{"formula": "8H-carborundum", "sg": "No. 186", "xc": "r2SCAN", "remark": "signs depend on the cell's orientation", "piezoelectric strain coefficient (d15) [pC/N]": 0.2, "piezoelectric strain coefficient (d31) [pC/N]": 0.0, "piezoelectric strain coefficient (d33) [pC/N]": 0.0}
{"formula": "ErB2C2", "sg": "P4/mbm", "case": "electrons", "xc": "r2SCAN+SOC", "remark": "The undoped crystal's own electrons and holes change the coefficient by 10 μV/K or more up to 10²⁰ per cm³ at 300 K, up to 10²¹ at 600 K and up to 10²¹ at 900 K, and the second set's often at heavier doping and lower temperature too. Those values hang on the overlap, and on giving electrons and holes the same relaxation time. r2SCAN can close a real gap. In the DFT code and without spin-orbit coupling, HSE06 gives these bands no gap", "highest power factor over relaxation time (300 K) [×10¹⁰ W/(m K² s)]": 1.9, "highest power factor over relaxation time (600 K) [×10¹⁰ W/(m K² s)]": 5.9, "highest power factor over relaxation time (900 K) [×10¹⁰ W/(m K² s)]": 10}
{"formula": "YBiTe3", "sg": "No. 160", "case": "600 K", "xc": "r2SCAN+rVV10", "lattice thermal conductivity [W/(m K)]": 1.1, "isotopically pure lattice thermal conductivity [W/(m K)]": 1.1, "lattice thermal conductivity in 100 nm grains [W/(m K)]": 0.83, "lattice thermal diffusivity [mm²/s]": 0.91, "isochoric heat capacity [MJ/(m³ K)]": 1.19, "heat capacity weighted anharmonic linewidth percent of frequency": 3.6}
{"formula": "MnVF4", "sg": "Cmmm", "xc": "r2SCAN+U", "energy above hull [meV/atom]": 3, "density [g/cm³]": 3.91}
{"formula": "alpha-germanium(IV) nitride", "xc": "r2SCAN", "refractive indices for light polarised (across c)": 2.190, "refractive indices for light polarised (along c)": 2.179, "observed": "Ge3N4 (Fd-3m): refractive index = 2.4 (Brillouin scattering combined with laser ultrasonics)"}
{"formula": "RuSi2", "sg": "No. 64", "xc": "r2SCAN", "rms displacement along one axis at 0 K (Ru) [Å]": 0.029, "rms displacement along one axis at 0 K (Si) [Å]": 0.044}
{"formula": "Ba2CuO2F2", "sg": "No. 139", "case": "300 K", "xc": "r2SCAN", "cubic forces at classical thermal displacements percent of harmonic": 19, "four phonon percent of heat carrying phonons scattering": 11, "tunnelling percent of conductivity": 7}
{"formula": "pyrite-type palladium dinitride", "sg": "No. 205", "case": "p-type transport", "xc": "HSE06+SOC", "Seebeck coefficient at 600 K (doping 1e+18 per cm³) [μV/K]": 8, "Seebeck coefficient at 600 K (doping 1e+19 per cm³) [μV/K]": 34, "Seebeck coefficient at 600 K (doping 1e+20 per cm³) [μV/K]": 188, "Seebeck coefficient at 600 K (doping 1e+21 per cm³) [μV/K]": 133}